We ran r2SCAN meta-GGA on CdPb (P4/mmm, tetragonal) and found that its calculated VBM–CBM gap is 0.00 eV.
When Ta2RhCu (I4/mmm) is calculated with GGA-PBE, the calculated VBM–CBM gap is 0.00 eV.
When zinc-blende BeTe (at 4 GPa) is calculated with GGA-PBEsol, the calculated VBM–CBM gap is 1.63 eV. As measured, BeTe (F-43m) at ambient pressure has a band gap of 2.8 eV (indirect).
When ZrHfC2 (P4/mmm, tetragonal) is calculated with GGA-PBEsol, the calculated VBM–CBM gap is 0.00 eV.
We ran HSE06 hybrid DFT on KSnAs (P63mc) and found that its calculated VBM–CBM gap is 0.93 eV. Measurements on it find an optical gap of 0.65 eV (from a Tauc plot for an indirect gap, at an unstated temperature, by diffuse reflectance).
When MgZn3O4 (Pm-3m, cubic) is calculated with LDA (VWN), the calculated VBM–CBM gap is 1.21 eV. When MgZn3O4 (alloy, P63mc) is measured, the band gap is 3.83 eV (film, optical absorption).
When wurtzite BP (P63mc) is calculated with GW (G0W0 from PBE), the calculated VBM–CBM gap is 1.65 eV. Experiment gives BP (F-43m) a band gap of 2.0 eV (298 K).
We ran GGA-PBE on AlTiC2 (R-3m, rhombohedral) and found that its calculated VBM–CBM gap is 0.00 eV.
We ran rev-vdW-DF2 on Nb2AsC MAX phase and found that its calculated VBM–CBM gap is 0.00 eV. Experimentally, it has a band gap of 0 eV (MAX phase, a metal, no gap).
When B3 BeS is calculated with rSCAN, the calculated VBM–CBM gap is 3.54 eV. In experiments on it, the band gap is 5.5 eV.
We ran revPBE on GaBNP (P3m1, trigonal) (-1.5% (0001) biaxial strain) and found that its calculated VBM–CBM gap is 0.59 eV.
When TiSiC2 (R3m) is calculated with GW (G0W0 from PBE), the calculated VBM–CBM gap is 1.74 eV.
When rock-salt SrO (+0.75% (001) biaxial strain) is calculated with HSE06@PBE, the calculated VBM–CBM gap is 4.97 eV. Experiment gives unstrained SrO (Fm-3m) a band gap of 5.7 eV.
We ran DFT-LDA on BaAgAs (P63/mmc) and found that its calculated VBM–CBM gap is 0.00 eV.
We ran HSE06 hybrid DFT on ZnTe and found that its calculated VBM–CBM gap is 2.28 eV. In experiments on it, the band gap is 2.26 eV (298 K).
When rutile SnO2 (P42/mnm, tetragonal) is calculated with DFT-LDA, the calculated VBM–CBM gap is 0.85 eV. In experiments on it, the band gap is 3.5 eV (rutile).
When Ba (Im-3m, cubic) (at 1.5 GPa) is calculated with DFT-LDA, the calculated VBM–CBM gap is 0.00 eV. In the lab, Ba (bcc, Im-3m) at ambient pressure shows a band gap of 0 eV (a metal, no gap).
We ran HSE06@PBE on fluorite CdF2 (at 2.5 GPa) and found that its calculated VBM–CBM gap is 5.18 eV. Experiment gives CdF2 (Fm-3m) at ambient pressure an optical gap of 8.0 eV (reflection spectroscopy).
When Ga2AlN3 (P3m1, trigonal) (+2% (0001) biaxial strain) is calculated with GGA-PBEsol, the calculated VBM–CBM gap is 2.04 eV. In the lab, Ga2AlN3 (alloy, P63mc) shows a band gap of 4.09 eV (film, photoluminescence peak).
When tetragonal PbTiO3 (P4mm, tetragonal) (-2.4% (001) biaxial strain) is calculated with HSE06 hybrid DFT, the calculated VBM–CBM gap is 3.02 eV.
We ran GGA-PBEsol on tetragonal MgF2 and found that its calculated VBM–CBM gap is 6.92 eV. In experiments on it, the band gap is 12.2 eV.
We ran HSE06@PBE on zinc-blende InP (F-43m) (-2.4% uniaxial strain along [110]) and found that its calculated VBM–CBM gap is 1.27 eV. Experiment gives InP (F-43m) a band gap of 1.3 eV (p-type).
When Sc2GaN3 (P-3m1, trigonal) (using the Sc2InN3 cell parameters) is calculated with WC, the calculated VBM–CBM gap is 0.82 eV.
We ran HSE06 hybrid DFT on zinc-blende GaN and found that its calculated VBM–CBM gap is 3.05 eV. Experimentally, it has a band gap of 3.3 eV (cubic).
When MgAl2GeN4 (I-4, tetragonal) is calculated with HSE06@PBE, the calculated VBM–CBM gap is 4.38 eV.
When LaB6 (Pm-3m, cubic) (at 2.5 GPa) is calculated with r2SCAN meta-GGA, the calculated VBM–CBM gap is 0.00 eV.
We ran revPBE+SOC on CsCl-type ZrRu and found that its calculated VBM–CBM gap is 0.00 eV.
We ran HSE06 hybrid DFT on AlSb (ε = +3% along [001], all other strain components zero) and found that its calculated VBM–CBM gap is 1.74 eV. Experiment gives unstrained AlSb (F-43m) a band gap of 1.6 eV.
When YScAlN3 (P3m1, trigonal) (-1% (0001) biaxial strain) is calculated with GW (G0W0 from PBE), the calculated VBM–CBM gap is 0.97 eV.
We ran HSE06@PBE on fluorite-type BaF2 and found that its calculated VBM–CBM gap is 8.96 eV. In the lab, BaF2 (Fm-3m) shows a band gap of 11.0 eV (cubic fluorite).
We ran HSE06@PBE on NaZnAs (P4/nmm, tetragonal) (-0.75% (001) biaxial strain) and found that its calculated VBM–CBM gap is 1.23 eV.
When 3R-CuRhO2 is calculated with HSEsol, the calculated VBM–CBM gap is 2.26 eV. Measurements on it find an optical gap of 1.9 eV (roughly, at an unstated temperature, by diffuse reflectance, on a powder).